In the lab, Cu2GaAlTe4 (alloy, I-42d) shows a band gap of 1.42 eV (nanostructure). Calculations on Cu2GaAlTe4 (space group I-42m) with r2SCAN yield a theoretical largest energy gap near the Fermi level of 0.501 eV and a theoretical HOMO-LUMO gap of 0.501 eV.
Calculations on a Si dopant on a Ga site in CrGaF<sub>4</sub> (space group C2/c, No. 15) (1 out of 6) with r²SCAN+rVV10 yield a theoretical largest energy gap near the Fermi level of 0.934 eV and a theoretical HOMO-LUMO gap of 0.110 eV.
With r²SCAN+rVV10, we obtain for FrTl<sub>2</sub>Cl<sub>3</sub> (space group I4/mmm, No. 139) a theoretical largest energy gap near the Fermi level of 3.404 eV and a theoretical HOMO-LUMO gap of 3.404 eV.
In experiments on PbS0.5Se0.5 (alloy, Fm-3m), the band gap is 0.33 eV (300 K). Calculations on Pb<sub>2</sub>SSe (space group P4mm, No. 99) with r2SCAN yield a theoretical largest energy gap near the Fermi level of 0.577 eV and a theoretical HOMO-LUMO gap of 0.577 eV.
Measurements on undoped MgTiO3 (geikielite, R-3) find a band gap of 3.7 eV. With DD-PBE0, we obtain for a Cu dopant on a Ti site in ilmenite-type magnesium titanate (x_Cu = 12.5%) (remark: doubtful: the run may have ended in a false, metastable or unconverged electronic or spin state) a theoretical largest energy gap near the Fermi level of 2.472 eV, a theoretical HOMO-LUMO gap of 0.000 eV and a largest on-site spin moment of 0.736 Bohr magnetons.
Calculations on Ge3Si13 (space group C2) with HSE06 yield a theoretical largest energy gap near the Fermi level of 0.992 eV and a theoretical HOMO-LUMO gap of 0.992 eV.
With HSE06, we obtain for GeSi<sub>7</sub> (space group R3m, No. 160) a theoretical largest energy gap near the Fermi level of 1.080 eV and a theoretical HOMO-LUMO gap of 1.080 eV.
Calculations on a Sb dopant on a Se site (site 1 of 3) in Be<sub>2</sub>ZnSe<sub>3</sub> (space group Cc, No. 9) (1 out of 18) with WC yield a theoretical largest energy gap near the Fermi level of 1.831 eV and a theoretical HOMO-LUMO gap of 0.000 eV.